First-principles data

crystal & symmetry & case & functional & remark & ΔE$_f$ [eV atom⁻¹] & experiment \\
\hline
W4ReMo3Sn4 & Amm2 & - & SevenNet-l3i5 (machine-learned potential) & - & 0.11 & - \\
Mn$_4$Rh$_4$Co$_3$IrSi$_4$ & P$\bar{4}$3m & - & r²SCAN+rVV10 & doubtful: it includes the strain energy of another functional's geometry & -0.64 & - \\
Zr$_2$Ni$_7$ & C2/m & - & MACE-MPA-0 (machine-learned potential) & - & -0.43 & formation enthalpy -366 kJ/mol, or -0.421 eV per atom (by direct synthesis calorimetry) \\
ScNi$_2$Al & Fm$\bar{3}$m & - & optB86b-vdW & doubtful: it includes the strain energy of another functional's geometry & -0.65 & - \\
Ru$_6$RhAl$_7$ & P4/mmm & - & BEEF-vdW & doubtful: it includes the strain energy of another functional's geometry & -0.73 & - \\
MoWO4F4 & C2/m & - & rev-vdW-DF2 & - & -2.45 & - \\
La$_3$YSn$_4$ & Cm & - & MACE-MPA-0 (machine-learned potential) & - & -0.79 & - \\
CaLaSe$_2$ & P4/mmm & - & rSCAN & - & -2.24 & - \\
Hf$_2$CS & R3m & - & DFT-HSE06 & - & -1.46 & - \\
SnBiSe & P3m1 & - & r²SCAN+rVV10 & - & -0.26 & - \\
Ru$_2$IrSi$_3$ & P4/mmm & - & PET-OMAD-S (machine-learned potential) & - & -0.62 & - \\
Ge9C & Imm2 & - & DFT-HSE06 & doubtful: it includes the strain energy of another functional's geometry & 0.23 & - \\
eta-Ta2N3 & Pnma & - & DFT-HSE06 & doubtful: it includes the strain energy of another functional's geometry & -1.12 & - \\
CaGeO$_3$ wollastonite & - & - & revTPSS & doubtful: it includes the strain energy of another functional's geometry & -2.28 & formation enthalpy -1285.3 kJ/mol (triclinic, 298 K) \\
CsH & P63/mmc & - & DFT-HSE06 & - & -0.17 & CsH (NaCl type, Fm-3m): formation enthalpy -11.92 kcal/mol \\
Pt$_4$Cu$_2$InGa & I4/mmm & - & OFR2 & - & -0.42 & - \\
ZrTiTeSe2S & P2/m & - & DFT (LDA) & doubtful: it includes the strain energy of another functional's geometry & -1.18 & - \\
Co$_4$Hf$_2$Si$_3$Ge & Amm2 & - & RPA@r²SCAN & - & -0.54 & - \\
ScZrZn2 & Fm-3m & - & DFT-r2SCAN & - & -0.34 & - \\
Hg$_3$STe$_2$ & C2 & - & DFT-HSE06 & - & -0.21 & - \\
WCo$_3$Al$_2$ & P4/mmm & - & optPBE-vdW & doubtful: it includes the strain energy of another functional's geometry & -0.39 & - \\
Ti3Te2 & I4/mmm & sheet, 1 layer & rVV10 & - & -0.39 & - \\
CaYAuAg & F$\bar{4}$3m & - & DFT-r2SCAN & - & -0.60 & - \\
TaNbNi & Fmmm & - & DFT-PBEsol & - & -0.22 & - \\
Ta$_4$FePt & P4/mcc & - & DFT-HSE06 & doubtful: it includes the strain energy of another functional's geometry & -0.14 & - \\
VCr$_8$ & I4/mmm & - & r²SCAN+rVV10 & doubtful: it includes the strain energy of another functional's geometry & 0.18 & - \\
Cd$_2$ZnS$_2$Se & Cmc2$_1$ & - & DFT-PBEsol & - & -0.65 & - \\
TaMo$_3$Se$_6$Te$_2$ & Cm & - & HSE06+D3(BJ) & doubtful: it includes the strain energy of another functional's geometry & -0.64 & - \\
Rb$_2$FeH$_4$ & I4/mmm & - & DFT-r2SCAN & doubtful & 0.04 & - \\
Sr3SnGe2F18 & R32 & - & DFT-HSE06 & - & -3.20 & - \\
MgSnAt4 & C2/m & sheet, 1 layer & rVV10 & - & -0.68 & - \\
ScZnIn & P6$_3$mc & - & DFT-PBEsol & - & -0.43 & - \\